Simulation summary

DFT (r2SCAN) run on monoclinic Ba2AgWO6 (No. 12) finished: energy of formation = -2.36 eV per atom
DFT (r2SCAN) run on orthorhombic Pd5In3 (No. 55) finished: energy of formation = -0.58 eV per atom
DFT (r2SCAN) run on monoclinic calcium tungsten oxide (No. 13) finished: energy of formation = -2.84 eV per atom [expt.: CaWO4 (I41/a): formation enthalpy = -1645.2 kJ/mol (single crystal, 298 K)]
DFT (r2SCAN) run on NaTaO2 (R3m) finished: energy of formation = -2.41 eV per atom
r²SCAN+rVV10 run on Lu2CI2 (Ibam) finished: energy of formation = -0.94 eV per atom
DFT (r2SCAN) run on tetragonal Re2Be2Si (No. 139) finished: energy of formation = 0.20 eV per atom
DFT (r2SCAN) run on orthorhombic CaYRu2O6 (No. 38) finished: energy of formation = -2.26 eV per atom
DFT (r2SCAN) run on perovskite HgMnO3 finished: energy of formation = -1.23 eV per atom
DFT (r2SCAN) run on Li2CO3 (C2221) finished: energy of formation = -2.01 eV per atom [expt.: Li2CO3 (C2/c): formation enthalpy = -1200 kJ/mol (thermochemical compilation)]
DFT-PBEsol run on orthorhombic CsZr2Se6 (No. 71) finished: energy of formation = -1.23 eV per atom
r²SCAN+rVV10 run on tetragonal BaMgSn (No. 129) finished: energy of formation = -0.71 eV per atom
hybrid DFT (HSE06) run on rhombohedral Ba2Pt (No. 166), without spin polarization finished: energy of formation = -0.70 eV per atom
DFT (r2SCAN) run on tetragonal Hf5TaGa4 (No. 83) finished: energy of formation = -0.50 eV per atom
r²SCAN+rVV10 run on UO2(OH)2 (Aea2) finished: energy of formation = -2.25 eV per atom [expt.: UO2(OH)2 (phase not stated): formation enthalpy = -375.4 kcal/mol (298 K)]
hybrid DFT (HSE06) run on orthorhombic NaCuS (No. 62) finished: energy of formation = -0.76 eV per atom
r²SCAN+rVV10 run on orthorhombic stannous bromide (No. 31) finished: energy of formation = -0.79 eV per atom [expt.: SnBr2 (Pnma): formation enthalpy = -62.15 kcal/mol (298 K)]